First-principles data

NaN3 (space group C2/m)
functional: DFT (r2SCAN)
density: 1.957 g/cm³
mean distance to the nearest neighbour: 1.493 Å
lattice constant a: 6.085 Å
lattice constant b: 3.628 Å
lattice constant c: 5.177 Å
β of the conventional cell: 105.1 °
observed: a = 6.211, b = 3.658, c = 5.323 Å (on the paper's own axes); NaN3 (hexagonal, R-3m): density = 1.846 g/cm³ (293 K)

AsCuNi (space group F-43m)
functional: DFT (r2SCAN)
density: 7.831 g/cm³
mean distance to the nearest neighbour: 2.386 Å
lattice constant a: 5.509 Å
mean distance from the Cu site to its 4 nearest neighbours: 2.386 Å